Simulation summary

compound	space group	functional	net spin moment [Bohr magnetons per atom]	lab value
monoclinic FeGaO3	Pc, #7	r2SCAN meta-GGA	0.00	FeGaO3 (orthorhombic Pc2_1n, Pna21): saturation moment per atom = 0.09 μB (ceramic, 5 K, vibrating sample magnetometry)
Na7O2I3	I4/mmm	r2SCAN meta-GGA	0.00	-
TiIrP	Pnma	DFT (PBE)	0.00	-
tetragonal KAg2VS4	I-42m, #121	DFT (PBE)	0.00	-